First-principles data

| Formula | Symmetry | Case | Method | Remark | Result | observed |
|---|---|---|---|---|---|---|
| (10$\bar{1}$1)-oriented K$_2$Sn(NH$_2$)$_6$ surface | R$\bar{3}$ | top layer H, then NH$_2$, from the bulk band edges | r²SCAN | - | electron affinity (EA) 1.67 eV | - |
| SiS2 | P21/c | As on Si's site | r2SCAN+rVV10 with HSE06 band edges | - | 300 K emission peak width (FWHM) for capture of a VBM hole by the -1 charge state 0.41 eV | - |
| (010)-oriented PrCrB$_4$ surface | Pbam | top layer 2 B, then Pr | r²SCAN | - | vacuum work function 3.55 eV | - |
| beta-Ga2O3 | C2/m | Ge on Ga's site next to Hf on Ga's site | PBE0 | - | complex binding energy (positive if bound) for Ge$_{Ga}^{•}$ + Hf$_{Ga}^{•}$ -> (Ge$_{Ga}$–Hf$_{Ga}$)$^{••}$ -0.32 eV | - |
| AgIn$_2$PSe$_2$ | I$\bar{4}$m2 | P on the Se site | r2SCAN+rVV10 with HSE06 band edges | - | zero-phonon line (ZPL) for hole capture at q = -1 0.67 eV; lattice reorganization energy λ (h⁺ capture, initial q = -1) 0.16 eV; average phonon energy for hole capture in charge state -1 16 meV; lower bound on the Huang–Rhys factor S for hole capture in charge state -1 9.6; classical barrier height E$_b$ for nonradiative h⁺ capture at q = -1 0.43 eV; luminescence band maximum for radiative capture of a hole by the defect with charge -1 0.52 eV | - |
| KNOF$_2$ | Pnma | neutral N vacancy defect, nitrogen chemical potential at its upper limit | r²SCAN | - | E$_f$ (unrelaxed) 4.21 eV; change in total magnetic moment 1 μ_B | - |
| In$_2$NpBr$_4$F$_2$ | C2/m | - | r2SCAN+rVV10 | - | on-site magnetic moment m_Np 2.54 μ_B | - |
| Hf$_3$SnO$_8$ | P2 | O vacancy defect, crystallographic site 2e at (0.23, 0.92, 0.33), synthesis conditions most favoring the defect | r2SCAN with HSE06 band edges | further charges may be stable | formation energy with the Fermi level at midgap 1.87 eV | - |
| (001)-oriented RbSb$_2$(PO$_4$)(SO$_4$)$_2$ surface | P$\bar{1}$ | top layer a half-occupied layer of O, then S, 2 O, a half-occupied layer of O and Rb, from the bulk band edges | HSE06 | - | electron affinity (EA) 3.37 eV | - |
| Zn$_2$VN$_3$ | Cmc2$_1$ | interstitial H, Δμ at the growth limit of lowest defect ΔH$_f$ | r2SCAN with HSE06 band edges | - | formation energy with the Fermi level at midgap 0.69 eV | - |
| defect chalcopyrite zinc gallium telluride | - | Te on the Ga site, 2c position, (x, y, z) = (0, 0.5, 0.25), growth chemical potentials minimizing the defect's E$_{form}$ | r2SCAN+rVV10 with HSE06 band edges | - | formation energy with the Fermi level at midgap 1.46 eV | - |
| MnTaO4 | P2/c | (11-1) surface, ending in O over O, O and MnTa | r2SCAN+U | - | Δz of surface O (positive away from the slab center) -0.04 Å | - |
| (130)-oriented Nb$_3$GaC surface | Cmcm | top layer Ga, then Nb | r²SCAN | - | Δz of surface Ga (positive away from the slab center) 0.14 Å | - |
| spurrite Ca$_5$Si$_2$O$_8$(CO$_3$) | - | (100) facet, top layer a half-occupied layer of Ca, then O, O, O, Ca, SiO, SiO, Ca, O, O, O, 2 Ca and O, from the bulk band edges | HSE06 | - | ionization energy 5.26 eV | - |
| YbAu$_4$ | I4/m | - | r²SCAN | - | magnetic moment per atom 0.00 Bohr magnetons per atom | - |
| Al4SnO7 | Pmn21 | Sn on Al's site, site 4b at 0.24 0.67 0.01, in the growth that favours it most | r2SCAN with HSE06 band edges | - | formation energy at the VBM for charge state +1 -0.79 eV; formation energy at the VBM for charge state 0 1.97 eV; formation energy at the VBM for charge state -1 4.48 eV | - |
| In0.378Ga0.622As | F-43m | random alloy | r2SCAN+rVV10 | - | atomic volume 24.5 A^3/atom | - |
| Ag$_2$Te$_2$O$_5$ | Ima2 | - | r2SCAN+rVV10 | - | enthalpy of formation -0.78 eV atom⁻¹ | - |
| zinc blende boron nitride | - | interstitial P diffusion, q=-1 | RPA+ on HSE06's orbitals | The r2SCAN search in the smaller supercell gave a path whose top lies 0.3 eV above this path's highest saddle in that same cell; this method missed its lab check | ΔE$_m$ for three-dimensional migration 5.75 eV | - |
| (21$\bar{3}$0)-oriented wurtzite zinc monoselenide surface | - | top layer ZnSe, then ZnSe, from the bulk band edges | r²SCAN | - | ionization energy 5.90 eV | ZnSe (F-43m): ionisation energy = 6.82 eV (vacuum-cleaved surface) |
| trichromium dicarbide (Cr$_3$C$_2$) | Cmcm | (130) facet, top layer Cr, then C | r²SCAN | - | Δz of surface Cr (positive away from the slab center) -0.24 Å | - |
| HfCoSi | Pnma | dilute Fe solute | r²SCAN | it replaces Co; with a chemical potential of -0.61 eV for the replaced atom | solution energy relative to the elemental solute -0.07 eV | - |
| 4H-SiC | P63mc | Al on Si's site next to P on Si's site | HSE06 | - | total magnetic moment in charge state 0 0 μ_B | - |
| NiS2 | P21/c | - | r2SCAN+rVV10 | - | atomic volume 16.5 A^3/atom | NiS2 (Pa-3): volume = 15.33 Å³/atom (diffraction) |